barium chromium zirconium oxide Ba$_{24}$CrZr$_{5}$O$_{36}$ [P$\bar{1}$, triclinic], (1$\bar{1}$0)-oriented surface
functional: DFT-r2SCAN
surface energy: 0.61 J/m²

PdIn36Te17Se18 [P3m1]
functional: r²SCAN+rVV10
net magnetic moment: 0.00 μB per atom

Gd2O2(CN2) [P-3m1]
functional: DFT-HSE06
calculated least direct gap: 5.11 eV
calculated band gap with spin-orbit coupling: 5.08 eV

lithium strontium phosphide Li$_{2}$SrP$_{2}$ [I4/mmm, tetragonal]
functional: DFT-HSE06
calculated band gap: 0.61 eV

thorium palladium germanide Th$_{3}$Pd$_{2}$Ge$_{4}$ [C2/m, monoclinic]
functional: DFT-r2SCAN
net magnetic moment: 0.00 μB per atom

strontium magnesium germanide SrMgGe [Pnma, orthorhombic]
functional: DFT-r2SCAN
formation energy: -0.63 eV per atom

magnesium aluminum selenide Mg$_{3}$Al$_{2}$Se$_{6}$ [R3, rhombohedral]
functional: DFT-HSE06
calculated least direct gap: 3.19 eV
calculated band gap with spin-orbit coupling: 3.12 eV

intermetallic YCu$_{5}$Sn [Pnma, orthorhombic]
functional: DFT-r2SCAN
formation energy: -0.27 eV per atom

AgInSTe [I2$_{1}$2$_{1}$2$_{1}$, orthorhombic]
functional: an optimally tuned hybrid (PBE-based, with a spin-orbit correction)
calculated excess of the least direct gap over the band gap, by the optimally tuned hybrid: 0.00 eV

alpha-Li$_{2}$O (110), atoms: as cut
functional: r²SCAN+rVV10
semilocal ionisation energy: 5.60 eV
semilocal electron affinity: -0.11 eV

CuFe2V3O12 [P-1], (01-1) surface, slab: large
functional: the study of adsorption in HSE06+D4 (starting from r²SCAN's structures)
adsorption energy of H by HSE06+D4: -2.72 eV

YMgGa [P-62m], (21-31) surface
functional: r²SCAN+rVV10
surface energy: 1.43 J/m²

orthorhombic NbO$_{3}$Sr, Br$_{\mathrm{i}}$ defect
functional: DFT-r2SCAN
remark: with the framework broken
binding energy of one added Br atom: -2.82 eV

intermetallic La$_{5}$Au$_{2}$ [C2/c, monoclinic]
functional: DFT-r2SCAN
volume: 33.0 Å³ per atom

zirconium aluminum carbide Zr$_{5}$Al$_{3}$C [P6$_{3}$/mcm, hexagonal]
functional: DFT-r2SCAN
elongation of the equilibrium shape: 1.05
flatness of the equilibrium shape: 1
share of the equilibrium shape on its main form of face: 32 %
mean surface energy of the equilibrium shape: 1.82 J/m²
formation energy of a 5 nm particle: -0.305 eV per atom
sphericity of the equilibrium shape: 0.97

CsPd2Sn [Pmmn]
functional: DFT-r2SCAN
formation energy: -0.40 eV per atom

Ce2Cu2As3O [P4/nmm]
functional: DFT-r2SCAN
remark: the magnetic order is undecided
net magnetic moment: 0.04 μB per atom

intermetallic Ir$_{3}$Sn$_{7}$ [Im$\bar{3}$m, cubic]
functional: DFT-r2SCAN
volume: 21.0 Å³ per atom
lab value: volume = 20.45 Å³/atom (diffraction)

RbTlSe3 [Cmc21], (010) surface
functional: DFT-r2SCAN
surface energy: 0.17 J/m²

sodium barium iridium oxide NaBa$_{3}$Ir$_{2}$O$_{9}$ [P6$_{3}$/mmc, hexagonal]
functional: DFT-r2SCAN
calculated band gap: 0.33 eV

strontium neodymium ruthenium oxide Sr$_{2}$NdRuO$_{6}$ [C2/m, monoclinic], (11$\bar{1}$)-oriented surface
functional: r²SCAN+rVV10
remark: from the mean of two faces 0.7 eV apart; about 1.4 eV more on a face of like energy; 4f levels left out
semilocal electron affinity: 2.91 eV
semilocal ionisation energy: 4.08 eV

Ge$_{15}$MoO$_{56}$Sc$_{16}$ [C2/m, monoclinic]
functional: DFT-r2SCAN
remark: the magnetic order is undecided
largest atomic moment: 1.02 μB
magnetisation: 0.03 T

neodymium manganese oxide NdMnO$_{3}$ [Pnma, orthorhombic]
functional: DFT-r2SCAN
shear modulus: 65 GPa
Young's modulus: 173 GPa

intermetallic Ti$_{2}$CuGa (111) [P4/mmm, tetragonal]
functional: DFT-PBEsol
work function: 4.38 eV